Computed values

In5N2AsSb2 in R3m
functional: DFT-LDA
remark: doubtful: it includes the strain energy of another functional's geometry
formation energy per atom: 0.16 eV per atom

CdI2-type NiO2, -0.8% uniaxial deformation along [1-100]
functional: HSE06+D3
calculated E_g^dir: 2.861 eV
strain energy E_s: 0.797 meV/atom
axial stress under uniaxial loading (tensile positive): -3.070 GPa

ordered In0.5Al0.5N in Pmc21, biaxially strained by -1.6% in the (010) plane
functional: r2SCAN meta-GGA
longest center-to-vertex distance in the In coordination polyhedron: 2.170 Å
ε_⊥ (normal to the (010) plane): 1.229 %

ordered FeAl0.75Ga0.25Ge in I4mm
functional: r2SCAN meta-GGA
unit-cell parameter a: 5.577 Å
c-axis length: 10.88 Å
crystallographic density D_x: 6.521 g/cc
mean nearest-neighbour distance: 2.439 Å

double perovskite Ba2ScSbO6, (001) in-plane biaxial strain of +2.25%, no out-of-plane cell relaxation
functional: DFT (PBEsol)
calculated E_g^dir: 3.224 eV
expt.: unstrained Ba2ScSbO6 (Fm-3m): band gap = 4.2 eV (powder, diffuse reflectance)

ordered GaP0.75Sb0.25 in I-42m
functional: r2SCAN meta-GGA
crystallographic density D_x: 4.627 g/cc
mean nearest-neighbour distance: 2.399 Å
unit-cell parameter a: 5.622 Å
c-axis length: 11.21 Å
Ga-site bond length averaged over the 4 nearest neighbours: 2.435 Å

Pb3CdTeS3 in Pmmm
functional: SevenNet-l3i5 (machine-learned potential)
remark: doubtful: the cell and its end members may not have kept one structure
alloy formation enthalpy from the Pmmm parent compounds Pb3CdS4 and Pb3CdTe4: 52.26 meV/atom

YAgSi in P63mc
functional: HSE06 hybrid DFT
calculated energy band gap: 0.00 eV

NaLa2TaS3O3 in Pc
functional: r2SCAN meta-GGA
remark: doubtful
hole eff. mass (directional harmonic avg.): 2.620 m0

ordered K0.25Rb0.75HPo in Imm2
functional: HISS
atomic volume: 34.0 Å³/atom

CeC2 in I4/mmm
functional: DFT (PBEsol)
calculated energy band gap: 0.00 eV
expt.: band gap = 0 eV (CaC2 type, metallic, no gap)

AgIn3As2Te2 in P-4m2
functional: PET-OMat-S (machine-learned potential)
atomic volume: 32.2 Å³/atom

BaRaZrSnO6 in F-43m
functional: HSE06 hybrid DFT
highest Gamma-point phonon wavenumber of the calculated cell: 768.8 cm⁻¹
alloy formation enthalpy from the Fm-3m parent compounds Ra2ZrSnO6 and Ba2ZrSnO6: 1.509 meV/atom

Ti3Fe2Zn in P4/mmm, at 2.5 GPa
functional: SevenNet-l3i5 (machine-learned potential)
atomic volume: 13.5 Å³/atom

ZrW2SSe5 in Cm
functional: r²SCAN+rVV10
atomic volume: 22.1 Å³/atom

ordered Cs0.5Na0.5NbO3 in Pm
functional: MACE-MPA-0 (machine-learned potential)
frequency of the lowest Γ-point optical mode (negative values denote imaginary frequencies): 69.76 cm⁻¹

MgCdTe2 in R3m, -3% uniaxial strain along [0001]
functional: DFT (PBEsol)
atomic volume: 33.4 Å³/atom

Ca3La2 in R-3m, at 8 GPa
functional: WC
mean density of states in a window of roughly ±0.2 eV centred on E_F: 1.377 states/eV per atom

MgCd2Zn3Te6 in P3m1
functional: mBEEF
atomic volume: 31.8 Å³/atom

Au2CaSiSe2Te2 in C2
functional: r2SCAN meta-GGA
remark: doubtful: the cell's symmetry or starting geometry may have kept it from a lower structure
atomic volume: 26.9 Å³/atom

Ru2ZnP in P4/mmm
functional: PET-MAD-S 1.6 (machine-learned potential)
atomic volume: 12.6 Å³/atom

Cd5OSe4 in I-4m2
functional: HSE06 hybrid DFT
atomic volume: 25.7 Å³/atom

CdLaLuSiO6 in R3
functional: DFT (PBEsol)
remark: without LO-TO splitting
highest Γ-point phonon frequency: 709 cm⁻¹

MgTe in F-43m
functional: QSGW
calculated E_g^dir: 4.337 eV
expt.: band gap = 3.5 eV (quoted in the Experimental column of Table 1)